First-principles data

At the PET-OMat-S (machine-learned potential) level, HfN3Ti2 (#12) (C2/m ordering) shows a cell volume per atom of 10.4 A^3/atom.
At the DFT (PBEsol) level, Cs2F6Pd (#225) (ε_[111] = -1%, uniaxial) shows a cell volume per atom of 19.8 A^3/atom. When unstrained Cs2F6Pd (Fm-3m) is measured, the volume is 20.25 Å³/atom (diffraction).
At the PET-MAD-S 1.6 (machine-learned potential) level, I2O6Zn (#4) (+1.5% (001) biaxial strain) shows a cell volume per atom of 14.9 A^3/atom.
At the PBE+D3(BJ) level, In2Sb2SeTe5 (Cm) shows a cell volume per atom of 29.9 A^3/atom.